At the DFT-PBE level, Sn3GeSi [R3m] (-1% biaxial strain in the (0001) plane) (remark: doubtful) shows a strain energy Es of 1.922 meV/atom. At the DFT (r2SCAN) level, RuSi2 [Fm-3m] (on the lattice of NiSi2) shows a density of states within about 0.2 eV of the Fermi energy of 0.580 states/eV per atom and a mean Fermi speed of 6.660 10⁵ m/s. At the DFT (r2SCAN) level, Si4GeSn3 [Cm] (-1% uniaxial strain along [100]) shows an atomic volume of 25.4 A^3/atom. According to DFT-PBEsol, Ge3Sn [C2/m] (+4.5% shear strain between [001] and [010]) has a ⟨dNN⟩ of 2.505 angstrom, a shortest bond length from Ge to its first coordination sphere of 2.442 angstrom and a longest center-to-vertex distance in the Ge coordination polyhedron of 2.622 angstrom. At the hybrid DFT (HSE06) level, Pb2ZrTiO6 [P4mm] (+1.2% biaxial strain in the (001) plane) shows a calculated energy band gap of 2.98 eV. According to DFT-PBEsol, AgCuAl3 [P3m1] (-2.4% biaxial strain in the (0001) plane) has an a of 4.128 angstrom, a cell length c of 15.81 angstrom, a mass density of 5.388 g/cc, a ⟨dNN⟩ of 2.508 angstrom, a shortest bond length from Al to its first coordination sphere of 2.452 angstrom and a longest center-to-vertex distance in the Al coordination polyhedron of 3.207 angstrom. At the PET-MAD-S 1.6 (machine-learned potential) level, Na3Li3As2 [P3m1] shows an elastic stiffness c44 of 7.26 GPa. At the PET-MAD-S 1.6 (machine-learned potential) level, lithium zinc thiophosphate [I-4] (remark: without LO-TO splitting) shows a maximum zone-center phonon frequency (no LO-TO splitting) of 530 cm⁻¹. According to PBE+D3(BJ), Hf5S6Se2Te2 [Cm] (-1% uniaxial strain along [100]) has an a of 21.66 angstrom, a unit cell dimension b of 3.675 angstrom, a cell length c of 9.289 angstrom, a mass density of 6.929 g/cc, a ⟨dNN⟩ of 2.585 angstrom and a shortest bond length from Hf to its first coordination sphere of 2.508 angstrom. According to DFT-PBEsol, MgCdZn8O10 [P3m1] (-1% uniaxial strain along [1-100]) has an a of 3.245 angstrom, a cell length c of 26.59 angstrom, a mass density of 5.573 g/cc, a ⟨dNN⟩ of 1.980 angstrom, a shortest bond length from O to its first coordination sphere of 1.948 angstrom and a longest center-to-vertex distance in the O coordination polyhedron of 2.211 angstrom. At the PET-MAD-S 1.6 (machine-learned potential) level, Sr3MgPtO6 [R-3c] (-0.8% uniaxial strain along [1-100]) shows an atomic volume of 13.5 A^3/atom. Measurements on unstrained Sr3MgPtO6 (R-3c) find a volume of 13.56 Å³/atom (293 K, diffraction). At the DFT-PBE level, cubic barium yttrium tantalate (-2% uniaxial strain along [110]) shows a static dielectric constant of 59.2. When unstrained Ba2YTaO6 (Fm-3m) is measured, the static permittivity is 37.3 (ceramic, microwave frequency). At the DFT-PBEsol level, IrV2RuO6 [R3] shows a formation energy from the elements of -1.52 eV/atom. According to DFT-PBE, Cs2SnClI5 [I4mm] (at 2 GPa) has an atomic volume of 39.7 A^3/atom. According to DFT (LDA), CdTe5 [Pmna] has a density of states within about 0.4 eV of the Fermi energy of 0.515 states/eV per atom. According to DFT-PBE, CaCNi3 [Pm-3m] has a frequency of the lowest Γ-point optical mode (negative values denote imaginary frequencies) of 80.08 cm⁻¹. At the DFT-PBE level, a sheet of CrPSe4 (on the lattice of CrPS4) shows an ionization energy of 4.97 eV. At the PW91 level, PtNi4 [R-3m] shows a net magnetic moment μ of 0.59 μB/atom. At the rev-vdW-DF2 level, PbZnO2 [Pmma] (on the lattice of SnZnO2) shows a ⟨dNN⟩ of 2.070 angstrom and a ⟨dNN⟩ (Pb site, 4-fold coordination) of 2.325 angstrom. At the DFT-PBEsol level, AgCuIn4 [I422] (-2% biaxial strain in the (110) plane) (remark: doubtful) shows a strain energy Es of 4.456 meV/atom. At the PET-MAD-S 1.6 (machine-learned potential) level, ZrNbO4 [P-4m2] (+1.5% biaxial strain in the (001) plane) shows an atomic volume of 11.1 A^3/atom. According to DFT-PBE, InGa3Al2N6 [P3m1] (+2.4% biaxial strain in the (0001) plane, other dimensions held) has a calculated smallest valence-to-conduction band gap at the same k-point of 0.878 eV. At the DFT-PBE level, RuCr2Pd [P4/mmm] shows a net magnetic moment μ of 0.00 μB/atom. According to DFT-PBEsol, Cs2NaInF6 [Fm-3m] has a Poisson's ratio (Hill) of 0.272, a longitudinal sound speed in the polycrystalline material of 3.638 km s⁻¹, an isotropic aggregate VS of 2.037 km s⁻¹ and an elastic Debye temperature θD of 260.3 K. According to TPSS, Pt3CuAl4 [R3] has a calculated energy band gap of 0.00 eV. At the DFT-PBEsol level, HfMo5CN5 [P3m1] (-1.5% biaxial strain in the (11-20) plane) shows a calculated energy band gap of 0.00 eV. At the DFT-PBEsol level, PbSiGe6 [Amm2] (+0.8% uniaxial strain along [010]) shows an atomic volume of 25.3 A^3/atom. At the DFT-PBEsol level, elpasolite-type Cs2AgInF6 shows an atomic volume of 18.3 A^3/atom. At the GFN1-xTB (tight binding) level, Ti2TaVC4 [C2/m] (-1.5% biaxial strain in the (001) plane) shows an atomic volume of 8.5 A^3/atom. According to WC, V2Ni [Fm-3m] (at 3 GPa) has a calculated energy band gap of 0.00 eV. According to PET-OMat-S+D3(BJ) (machine-learned potential), CdZnP2S6 [C2] has an atomic volume of 20.6 A^3/atom. At the RPBE level, Sr2CuWS6 [Fm-3m] shows a density of states within about 0.2 eV of the Fermi energy of 0.521 states/eV per atom.